r2SCAN+D4 predicts that neutral antisite B on the P sublattice in B<sub>2</sub>NP [P-4m2, no. 115] (64-atom supercell) (remark: doubtful) has a computed maximum gap around the Fermi energy of 0.473 eV.
DFT-HSE06 gives W substituting for Cd in Cu2CdSiS4 [Pmn21] (1 in 4) a computed maximum gap around the Fermi energy of 0.964 eV, a computed electronic gap between occupied and empty levels of 0.964 eV, a cell spin magnetic moment of 2 Bohr magnetons and a largest atomic spin magnetic moment of 1.054 Bohr magnetons. When undoped Cu2CdSiS4 (orthorhombic, Pmn21) is measured, the band gap is 2.45 eV.
r2SCAN+D3(BJ) predicts that Mg incorporated on the Sc sublattice in ScIn<sub>2</sub>N<sub>3</sub> [P-3m1, no. 164] (sublattice concentration 1/4) has a computed maximum gap around the Fermi energy of 1.715 eV and a computed electronic gap between occupied and empty levels of 0.000 eV.
HISS predicts that Ba<sub>2</sub>BiTaO<sub>6</sub> [R-3, no. 148] has a computed maximum gap around the Fermi energy of 4.145 eV and a computed electronic gap between occupied and empty levels of 4.145 eV. Experimentally, Ba2BiTaO6 (R-3) has a band gap of 3.2 eV (film, 40 nm, optical absorption).